1. SnPbS₂ in P3m1: HSE06@PBE calculated smallest direct gap 1.355 eV
2. ScSbSeTe₂, 2D slab, +2% equibiaxial in-plane strain: DFT-HSE06 calculated smallest direct gap 1.560 eV
3. half-Heusler SnCoNb, (001) in-plane biaxial strain of -1.5%: DFT-PBEsol calculated smallest direct gap 1.195 eV
4. PAsO4 in Pnma, -2% biaxial strain in the (100) plane: GLLB-SC calculated smallest direct gap 7.776 eV
5. ordered SnS₀.₅Se₀.₅, 2D slab: DFT-r2SCAN calculated smallest direct gap 1.424 eV
6. ordered Na₀.₇₅Li₀.₂₅S in P3̄m1, (0001) in-plane biaxial strain of -1.2%: vdW-DF-cx calculated smallest direct gap 1.307 eV
7. Hg₂CdS₃ in P3m1, in the unit cell of CdHg₂Se₃: mBJ calculated smallest direct gap 0.957 eV
8. ZnCd₃Se₂Te₂ in Cm: DFT-PBE calculated smallest direct gap 0.405 eV
9. α-Sr₃P₂O₈: PBE0 calculated smallest direct gap 8.421 eV
10. NbTaLi₂O₆ in R3̄: PBE+U calculated smallest direct gap 2.873 eV
11. tetragonal SrC₂ in I4/mmm: HSEsol calculated smallest direct gap 3.721 eV
12. PbSrF4 in R-3m: DFT-PBEsol calculated smallest direct gap 4.904 eV
13. α-B in R-3m, -2.4% biaxial strain in the (10-10) plane: DFT-PBEsol calculated smallest direct gap 1.646 eV; vs observed: B (amorphous): smallest direct gap = 1.38 eV (film, from spectral dependence of imaginary permittivity, optical constants)
14. SbP, 2D slab: DFT (LDA) calculated smallest direct gap 0.355 eV
15. chalcopyrite ZnSiAs₂, (100) in-plane biaxial strain of -3%: HSE06@PBE calculated smallest direct gap 1.459 eV; vs observed: unstrained ZnSiAs2 (I-42d): smallest direct gap = 2.13 eV (300 K, A transition, electroreflectance)
16. TiOF2 in P4/mmm: DFT-HSE06 calculated smallest direct gap 3.821 eV
17. Al₃GaIn₂As₆ in P3m1: PBEsol0 calculated smallest direct gap 1.598 eV
18. HfZrO4 in Cmmm: DFT-PBE calculated smallest direct gap 3.588 eV
19. NaCl-type NaBr, (111) plane strained biaxially by +1.5%, remaining dimensions unchanged: GW (G0W0 from PBE) calculated smallest direct gap 6.373 eV; vs observed: unstrained NaBr (Fm-3m): band gap = 7.1 eV
20. In3GaO6 in R3: optB88-vdW calculated smallest direct gap 1.649 eV
21. orthorhombic TaNaO₃ in Pnma: HSE06@PBE calculated smallest direct gap 4.514 eV; vs observed: band gap = 4.0 eV (perovskite, powder, solid-state synthesis at 850 °C)
22. TiZrBa₂O₆ in P4/mmm, [001] axis strained by +3%, remaining dimensions unchanged: DFT-r2SCAN calculated smallest direct gap 2.347 eV
23. PtZrS₂Se₂ in Pm, in the unit cell of TiPtS₂Se₂: GW (G0W0 from PBE) calculated smallest direct gap 0.978 eV
24. ordered ZnS₀.₅Se₀.₅ in P3m1: GW (G0W0 from PBE) calculated smallest direct gap 2.445 eV
25. MgZnO2 in P3m1: PW91 calculated smallest direct gap 1.834 eV; vs observed: MgZnO2 (alloy, P63mc): band gap = 4.5 eV (film)
26. ordered In₀.₅Al₀.₅P in P3m1, in the unit cell of InAlAs₂: GW (G0W0 from PBEsol) calculated smallest direct gap 1.548 eV; vs observed: In0.5Al0.5P (zincblende random alloy, F-43m): smallest direct gap = 2.6 eV (film, low-temperature optical absorption)
27. ilmenite-type NbLiO₃ in R3̄, (0001) in-plane biaxial strain of -2.25%: DFT-r2SCAN calculated smallest direct gap 4.355 eV; vs observed: unstrained NbLiO3 (R3c): smallest direct gap = 4.3 eV (single crystal, 298 K, direct transition)
28. MoTe₂, 2D slab, -0.5% equibiaxial in-plane strain: DFT (LDA) calculated smallest direct gap 1.098 eV
29. Nb₂LiNaO₆ in R3, +2.25% [0001]/[112̄0] shear strain: DFT-PBEsol calculated smallest direct gap 3.056 eV
30. PtHfS₄ in P2/m, (100) plane strained biaxially by +3%, remaining dimensions unchanged: HSE06@PBE calculated smallest direct gap 1.872 eV
31. ScGe₂SbTe₅ in P3m1: GW (G0W0 from PBE) calculated smallest direct gap 0.580 eV
32. In2GaP2As in P3m1: GW (G0W0 from PBE) calculated smallest direct gap 0.799 eV